Crystal; Symmetry; System; Functional; Volume per atom [Å^3/atom]; experimental value
CuF3; R-3c; -; PET-OMAD-S+D3(BJ) (machine-learned potential); 11.5; -
hexagonal PtRhTa; P6₃/mmc; -; MS-PBEl; 15.6; -
ScGa2AlN4; P3m1; -4.5% biaxial strain in the (0001) plane; r2SCAN; 11.2; -
tetragonal SnGe₄C; I4̄m2; -; PBEsol; 20.5; -
tetragonal magnesium indium telluride; P4̄2m; -; PET-OMat-S (machine-learned potential); 36.9; -
cubic ZnNiRhSc; F4̄3m; -; PBEsol; 13.9; -
cubic IrNbTaHf; F4̄3m; -; PBEsol; 16.9; -
orthorhombic Ca₂PSb₂; Immm; -; r2SCAN; 26.2; -
rhombohedral Au₂CaSi; R3̄m; -; PET-MAD-S 1.6 (machine-learned potential); 21.0; -
Cd2AsI; I-42d; at 3 GPa; r2SCAN; 31.5; -
tetragonal AgCuTi; I4mm; -; HSE12s; 15.7; -
MoPtGe; P21/m; -; PBEsol; 15.2; -
zinc-blende aluminum arsenide; F4̄3m; +0.5% biaxial strain parallel to (111); MACE-MPA-0 (machine-learned potential); 23.5; unstrained AlAs (F-43m): volume 22.67 Å³/atom (diffraction)
Ga3AlAs2Sb2; P3m1; -; r2SCAN+SOC; 25.8; -
monoclinic Sr₂Ra₄Se₃S₃; C2; -; PET-MAD-S 1.6+D3(BJ) (machine-learned potential); 34.3; -
tetragonal barium orthogermanate; I4/mmm; -; r2SCAN+D3(BJ); 14.7; -
tetragonal GaInCuAuTe₄; I4̄; -; LDA; 28.8; -
rhombohedral NbAlMg₂O₆; R3; -; r2SCAN; 10.1; -
orthorhombic AlIrRhTa; Pmmm; -; HSE06; 14.8; -
monoclinic SnPb₅Te₆; C2/m; +1.5% biaxial strain parallel to (100); GFN1-xTB (tight binding); 29.4; -
SiC; C2/m; -1.2% uniaxial strain along [100]; PBE0; 10.6; unstrained SiC (R3m): volume 10.33 Å³/atom (diffraction)
tetragonal AgSrO₂; P4/mmm; uniaxial strain ∥ [001]: +0.8%; BEEF-vdW; 15.8; -
tetragonal Zn₂NiSc₃; P4/mmm; -; PET-OMat-S (machine-learned potential); 17.8; -
monoclinic MgSbO₂F; P2₁/m; uniaxial strain ∥ [001]: +2%; LDA; 12.7; -